Computed values

rhombohedral cesium germanium iodide (space group R3m, #160) by PET-OMAD-S (machine-learned potential) => volume 40.6 Å³ per atom [expt.: volume 42.79 Å³/atom (293 K, diffraction)]
α-tin (space group Fd-3m, #227) by r2SCAN => volume 35.4 Å³ per atom [expt.: volume 34.19 Å³/atom (diffraction)]
rhombohedral Hg7S6Se (space group R3m, #160) by PBE => volume 27.5 Å³ per atom
cubic Li2CuBi (space group Fm-3m, #225), at a pressure of 4 GPa by PBEsol => volume 15.3 Å³ per atom